Y<sub>3</sub>Pt<sub>4</sub>Sn<sub>4</sub> (space group Immm)
functional: r2SCAN
enthalpy of formation: -0.90 eV per atom

Ti<sub>6</sub>AgSb<sub>2</sub> (space group P-62m)
functional: r2SCAN
enthalpy of formation: -0.28 eV per atom

Dy<sub>6</sub>IrO<sub>12</sub> (space group R-3)
functional: r2SCAN
enthalpy of formation: -3.29 eV per atom

CaAuInAl (space group Amm2)
functional: r2SCAN
enthalpy of formation: -0.62 eV per atom

CaNi<sub>2</sub>AsP (space group I4mm)
functional: r2SCAN
enthalpy of formation: -0.82 eV per atom

Sr2GaSbTe5 (space group Cmc21)
functional: r2SCAN+rVV10
enthalpy of formation: -1.04 eV per atom

CeAc<sub>2</sub>PaN<sub>4</sub> (space group P2/m)
functional: r2SCAN
enthalpy of formation: -1.56 eV per atom

Ni9IrZn2 (space group P4/mmm)
functional: r2SCAN
enthalpy of formation: -0.08 eV per atom

cadmium thiogermanate (space group Cc)
functional: r2SCAN
enthalpy of formation: -0.70 eV per atom

Pd6InSb (space group P4/mmm)
functional: r2SCAN
enthalpy of formation: -0.46 eV per atom

Zn<sub>2</sub>InSn<sub>2</sub> (space group P4/mbm)
functional: r2SCAN
enthalpy of formation: 0.17 eV per atom

magnesium metaniobate (space group C2/m)
functional: r2SCAN
enthalpy of formation: -2.92 eV per atom
experiment: MgNb2O6 (Pbcn): formation enthalpy = -2576 kJ/mol (powder, DSC heat of reaction of MgO with Nb2O5)